DFT results

- Y$_5$N (space group R$\bar{3}$m), (11$\bar{2}$0) facet, 5.2 Å thick film: GGA-PBEsol calculated band gap 0.00 eV
- AgCuIn2S4 (space group I-42m), (100) surface, 14.1 Å film: HSE calculated band gap 1.22 eV
- ZrPdIn$_2$ (space group Cmcm), (0 1 0) facet, 10.4 Å thick film: r²SCAN+rVV10 calculated band gap 0.00 eV
- Y$_4$Pd$_2$Ag (space group R$\bar{3}$m), (10$\bar{1}$1) facet, 8.4 Å thick film: GGA-PBEsol calculated band gap 0.00 eV
- Ag$_3$ZnIn$_3$ (space group P6$_3$/mmc): HISS calculated band gap 0.00 eV
- TaAuZn$_2$ (space group Cmmm): AM05 calculated band gap 0.00 eV
- AcLa$_2$O$_4$I (space group P4/mmm): DD-r²SCANH calculated band gap 4.71 eV
- Lu2Si2O7 (space group P43212): SG4 calculated band gap 5.06 eV; vs measured: Lu2Si2O7 (C2/m): optical gap = 7.15 eV (10 K, exciton peak in synchrotron VUV luminescence excitation)